Calculated properties

At the HSEsol level, wolframite-type WNiO4 shows a theoretical energy band gap of 3.03 eV. In the lab, it shows an optical gap of 3.0 eV (from a Tauc plot that assumes an indirect gap, at room temperature, by optical absorption, on a platelet of compacted powder).